Computed values

We ran PET-OMat-S (machine-learned potential) on Cr$_{4}$CN$_{3}$ (Pm$\bar{3}$m, #221) (at 7.5 gigapascals) and found that its G$_{Hill}$ is 117.4 GPa, its E$_{Hill}$ is 304.6 GPa, its single-crystal elastic constant C11 is 490.0 GPa, its single-crystal elastic constant C12 is 130.8 GPa, its single-crystal elastic constant C44 is 87.75 GPa and its Voigt-Reuss-Hill Poisson ratio ν$_{VRH}$ is 0.297.
We ran SevenNet-0 (machine-learned potential) on magnesium manganese selenide (MgMnSe$_{2}$) (I4$_{1}$/amd, #141) and found that its G$_{Hill}$ is 27.42 GPa, its E$_{Hill}$ is 71.79 GPa, its Voigt-Reuss-Hill Poisson ratio ν$_{VRH}$ is 0.309, its polycrystalline longitudinal sound velocity is 4.572 km/s, its transverse sound velocity v$_{t}$ of the polycrystalline aggregate is 2.404 km/s and its Debye characteristic temperature from elastic data is 291.2 K.
When Pb$_{2}$SSe (R$\bar{3}$m, #166) is calculated with DFT-PBEsol, the G$_{Hill}$ is 31.78 GPa, the E$_{Hill}$ is 80.34 GPa, the single-crystal elastic constant C11 is 97.11 GPa, the single-crystal elastic constant C12 is 28.52 GPa, the single-crystal elastic constant C13 is 44.42 GPa and the single-crystal elastic constant C33 is 81.63 GPa.
When La2CoAlO6 (P4/mmm) is calculated with CHGNet 0.3.0 (machine-learned potential), the G$_{Hill}$ is 70.04 GPa, the E$_{Hill}$ is 180.8 GPa, the single-crystal elastic constant C11 is 224.4 GPa, the single-crystal elastic constant C12 is 117.8 GPa, the single-crystal elastic constant C13 is 104.4 GPa and the single-crystal elastic constant C33 is 199.2 GPa.
We ran rigid-ion Morse (force field) on Zn$_{4}$GeSiO$_{8}$ (P3m1, #156) and found that its G$_{Hill}$ is 36.59 GPa, its E$_{Hill}$ is 99.28 GPa, its single-crystal elastic constant C11 is 139.8 GPa, its single-crystal elastic constant C12 is 99.02 GPa, its single-crystal elastic constant C13 is 65.95 GPa and its single-crystal elastic constant C33 is 338.9 GPa.
We ran SevenNet-l3i5 (machine-learned potential) on HfZrCN (P4/mmm, #123) and found that its G$_{Hill}$ is 148.2 GPa, its E$_{Hill}$ is 372.6 GPa, its single-crystal elastic constant C11 is 447.3 GPa, its single-crystal elastic constant C12 is 190.8 GPa, its single-crystal elastic constant C13 is 130.8 GPa and its single-crystal elastic constant C33 is 504.5 GPa.
When strontium ruthenium tantalum oxide (Sr$_{2}$RuTaO$_{6}$) (P4/mmm, #123) is calculated with MACE-MPA-0 (machine-learned potential), the G$_{Hill}$ is 65.84 GPa, the E$_{Hill}$ is 173.6 GPa, the single-crystal elastic constant C11 is 285.0 GPa, the single-crystal elastic constant C12 is 108.8 GPa, the single-crystal elastic constant C13 is 106.9 GPa and the single-crystal elastic constant C33 is 226.6 GPa.
When cadmium mercury telluride (CdHgTe$_{2}$) (P$\bar{4}$m2, #115) is calculated with DFT-PBEsol, the G$_{Hill}$ is 13.76 GPa, the E$_{Hill}$ is 37.21 GPa, the single-crystal elastic constant C11 is 64.60 GPa, the single-crystal elastic constant C12 is 25.15 GPa, the single-crystal elastic constant C13 is 36.58 GPa and the single-crystal elastic constant C33 is 52.51 GPa.
When Sn2GePb2 (R3m) is calculated with MACE-MPA-0 (machine-learned potential), the G$_{Hill}$ is 8.37 GPa, the E$_{Hill}$ is 23.13 GPa, the single-crystal elastic constant C11 is 44.66 GPa, the single-crystal elastic constant C12 is 25.95 GPa, the single-crystal elastic constant C13 is 25.83 GPa and the single-crystal elastic constant C33 is 46.87 GPa.
We ran DFT-PBEsol on diamond cubic Si (Fd-3m) and found that its G$_{Hill}$ is 61.62 GPa, its E$_{Hill}$ is 151.6 GPa, its single-crystal elastic constant C11 is 156.4 GPa, its single-crystal elastic constant C12 is 62.37 GPa and its single-crystal elastic constant C44 is 73.84 GPa. When it is measured, the shear modulus is 64.1 GPa, the Young's modulus is 160 GPa (298 K), the C11 is 166 GPa (single crystal, 300 K), the C12 is 63.94 GPa (300 K) and the C44 is 79.6 GPa (single crystal, 298 K, adiabatic).
We ran DFT-PBE on SrSnZr2O6 (P4/mmm) and found that its G$_{Hill}$ is 78.62 GPa, its E$_{Hill}$ is 201.7 GPa, its single-crystal elastic constant C11 is 299.6 GPa, its single-crystal elastic constant C12 is 83.38 GPa and its single-crystal elastic constant C13 is 80.99 GPa.
We ran BLYP on cubic perovskite barium titanium oxide and found that its G$_{Hill}$ is 98.24 GPa, its E$_{Hill}$ is 241.3 GPa, its single-crystal elastic constant C11 is 251.0 GPa, its single-crystal elastic constant C12 is 96.36 GPa and its single-crystal elastic constant C44 is 115.3 GPa. In the lab, BaTiO3 (Pm-3m) shows a Young's modulus of 120 GPa (cubic, ceramic, above Tc), a C11 of 214 GPa (cubic), a C12 of 140 GPa (cubic) and a C44 of 108 GPa (cubic, single crystal, paraelectric phase). In the lab, BaTiO3 (P4mm) shows a shear modulus of 37 GPa (298 K).
When Hg$_{4}$Mg$_{4}$S$_{5}$Se$_{3}$ (R3m, #160) is calculated with PET-OMat-S (machine-learned potential), the G$_{Hill}$ is 16.18 GPa, the E$_{Hill}$ is 43.62 GPa, the single-crystal elastic constant C11 is 71.29 GPa, the single-crystal elastic constant C12 is 40.19 GPa, the single-crystal elastic constant C13 is 33.00 GPa and the single-crystal elastic constant C33 is 76.15 GPa.
When Nb4As2O (P-6m2) is calculated with MACE-MPA-0 (machine-learned potential), the G$_{Hill}$ is 25.01 GPa, the E$_{Hill}$ is 70.61 GPa, the single-crystal elastic constant C11 is 154.8 GPa, the single-crystal elastic constant C12 is 129.3 GPa, the single-crystal elastic constant C13 is 114.7 GPa and the single-crystal elastic constant C33 is 171.8 GPa.
We ran PET-OMat-S (machine-learned potential) on Co2CrSi (Fm-3m) and found that its G$_{Hill}$ is 81.44 GPa, its E$_{Hill}$ is 217.2 GPa, its single-crystal elastic constant C11 is 264.0 GPa, its single-crystal elastic constant C12 is 193.6 GPa, its single-crystal elastic constant C44 is 141.3 GPa and its Voigt-Reuss-Hill Poisson ratio ν$_{VRH}$ is 0.333.
When half-Heusler BiNiLu is calculated with DFT-r2SCAN, the G$_{Hill}$ is 58.75 GPa, the E$_{Hill}$ is 145.8 GPa, the single-crystal elastic constant C11 is 186.1 GPa, the single-crystal elastic constant C12 is 47.67 GPa and the single-crystal elastic constant C44 is 52.63 GPa.
We ran MACE-MPA-0+D3(BJ) (machine-learned potential) on aluminum gallium sulfide (Al$_{3}$GaS$_{6}$) (R3, #146) and found that its G$_{Hill}$ is 43.13 GPa, its E$_{Hill}$ is 113.5 GPa, its single-crystal elastic constant C11 is 171.5 GPa, its single-crystal elastic constant C12 is 80.62 GPa, its single-crystal elastic constant C13 is 62.05 GPa and its single-crystal elastic constant C33 is 174.4 GPa.
When Sn$_{4}$S$_{7}$Se (Pm, #6) is calculated with SevenNet-l3i5+D3(BJ) (machine-learned potential), the G$_{Hill}$ is 17.81 GPa, the E$_{Hill}$ is 45.35 GPa and the Voigt-Reuss-Hill Poisson ratio ν$_{VRH}$ is 0.273.
When 2H-tungsten diselenide (P6$_{3}$/mmc, #194) is calculated with DFT (LDA), the G$_{Hill}$ is 47.99 GPa, the E$_{Hill}$ is 115.2 GPa, the single-crystal elastic constant C11 is 216.5 GPa, the single-crystal elastic constant C12 is 43.84 GPa and the single-crystal elastic constant C13 is 17.47 GPa. Measurements on WSe2 (P63/mmc) find a Young's modulus of 258.6 GPa (monolayer).
We ran GFN1-xTB (tight binding) on GaN (gallium(III) nitride) and found that its G$_{Hill}$ is 52.91 GPa, its E$_{Hill}$ is 134.4 GPa, its single-crystal elastic constant C11 is 175.6 GPa, its single-crystal elastic constant C12 is 64.42 GPa, its single-crystal elastic constant C13 is 49.37 GPa and its single-crystal elastic constant C33 is 201.1 GPa. As measured, it has a shear modulus of 123 GPa (isotropic average of measured elastic constants), a Young's modulus of 320 GPa, a C11 of 390 GPa (wurtzite, single crystal, bulk), a C12 of 145 GPa (298 K), a C13 of 106 GPa (single crystal, 300 K) and a C33 of 398 GPa (single crystal, 300 K).
When In$_{3}$AuSn intermetallic (Cm, #8) is calculated with PET-OMat-S (machine-learned potential) (remark: doubtful), the G$_{Hill}$ is 6.33 GPa, the E$_{Hill}$ is 17.96 GPa, the Voigt-Reuss-Hill Poisson ratio ν$_{VRH}$ is 0.418, the polycrystalline longitudinal sound velocity is 2.325 km/s, the transverse sound velocity v$_{t}$ of the polycrystalline aggregate is 0.873 km/s and the Debye characteristic temperature from elastic data is 99.08 K.
When GaAl6P7 (R3m) is calculated with MACE-MPA-0+D3(BJ) (machine-learned potential), the G$_{Hill}$ is 43.05 GPa, the E$_{Hill}$ is 112.8 GPa, the single-crystal elastic constant C11 is 169.2 GPa, the single-crystal elastic constant C12 is 70.65 GPa, the single-crystal elastic constant C13 is 57.59 GPa and the single-crystal elastic constant C33 is 180.1 GPa.
We ran PET-OMat-S (machine-learned potential) on Co$_{3}$Hf$_{3}$Ge$_{2}$Si (P$\bar{6}$, #174) and found that its G$_{Hill}$ is 78.40 GPa, its E$_{Hill}$ is 203.7 GPa, its single-crystal elastic constant C11 is 247.2 GPa, its single-crystal elastic constant C12 is 110.7 GPa, its single-crystal elastic constant C13 is 140.1 GPa and its single-crystal elastic constant C33 is 248.7 GPa.
When CaMg$_{2}$Bi$_{2}$ intermetallic (P$\bar{3}$m1, #164) is calculated with DFT-r2SCAN, the G$_{Hill}$ is 26.23 GPa, the E$_{Hill}$ is 64.29 GPa, the single-crystal elastic constant C11 is 76.95 GPa, the single-crystal elastic constant C12 is 25.83 GPa and the single-crystal elastic constant C13 is 19.69 GPa.
When Zn$_{3}$Mg$_{2}$S$_{4}$Se (R3m, #160) is calculated with PET-OMAD-S (machine-learned potential), the G$_{Hill}$ is 23.86 GPa, the E$_{Hill}$ is 63.70 GPa, the single-crystal elastic constant C11 is 104.5 GPa, the single-crystal elastic constant C12 is 47.23 GPa, the single-crystal elastic constant C13 is 40.71 GPa and the single-crystal elastic constant C33 is 112.9 GPa.
We ran PET-OMAD-S (machine-learned potential) on CaHfLi$_{2}$Sn$_{4}$ intermetallic (P4/mmm, #123) and found that its G$_{Hill}$ is 33.92 GPa, its E$_{Hill}$ is 84.60 GPa, its single-crystal elastic constant C11 is 87.90 GPa, its single-crystal elastic constant C12 is 32.45 GPa, its single-crystal elastic constant C13 is 36.44 GPa and its single-crystal elastic constant C33 is 121.3 GPa.
When Hf2SnGeO8 (P2/m) is calculated with SevenNet-0 (machine-learned potential), the G$_{Hill}$ is 91.38 GPa, the E$_{Hill}$ is 236.4 GPa, the Voigt-Reuss-Hill Poisson ratio ν$_{VRH}$ is 0.293, the polycrystalline longitudinal sound velocity is 6.311 km/s, the transverse sound velocity v$_{t}$ of the polycrystalline aggregate is 3.412 km/s and the Debye characteristic temperature from elastic data is 496.2 K.
We ran PET-OMat-S (machine-learned potential) on tantalum titanium silicide (Ta$_{3}$TiSi$_{4}$) (Pm$\bar{3}$m, #221) and found that its G$_{Hill}$ is 42.00 GPa, its E$_{Hill}$ is 114.6 GPa, its single-crystal elastic constant C11 is 333.3 GPa, its single-crystal elastic constant C12 is 45.47 GPa, its single-crystal elastic constant C44 is 12.13 GPa and its Voigt-Reuss-Hill Poisson ratio ν$_{VRH}$ is 0.365.
When SiGe (R$\bar{3}$m, #166) (lattice fixed to that of SiSn) is calculated with GFN1-xTB (tight binding), the G$_{Hill}$ is 27.22 GPa, the E$_{Hill}$ is 70.43 GPa, the single-crystal elastic constant C11 is 93.02 GPa, the single-crystal elastic constant C12 is 39.09 GPa, the single-crystal elastic constant C13 is 37.89 GPa and the single-crystal elastic constant C33 is 96.53 GPa.
When indium gallium aluminum antimonide (In$_{3}$Ga$_{4}$AlSb$_{8}$) (Pm, #6) is calculated with PET-OMat-S (machine-learned potential), the G$_{Hill}$ is 22.83 GPa and the E$_{Hill}$ is 57.76 GPa.
We ran r2SCAN+D3(BJ) on indium gallium aluminum arsenide (InGa$_{2}$Al$_{3}$As$_{6}$) (P31m, #157) and found that its G$_{Hill}$ is 41.96 GPa, its E$_{Hill}$ is 105.9 GPa, its single-crystal elastic constant C11 is 135.9 GPa, its single-crystal elastic constant C12 is 50.61 GPa and its single-crystal elastic constant C13 is 33.80 GPa.
When magnesium osmium oxide (MgOsO$_{3}$) (R$\bar{3}$, #148) is calculated with PET-OMat-S (machine-learned potential), the G$_{Hill}$ is 62.11 GPa, the E$_{Hill}$ is 166.6 GPa, the single-crystal elastic constant C11 is 234.8 GPa, the single-crystal elastic constant C12 is 157.0 GPa, the single-crystal elastic constant C13 is 127.2 GPa and the single-crystal elastic constant C33 is 284.4 GPa.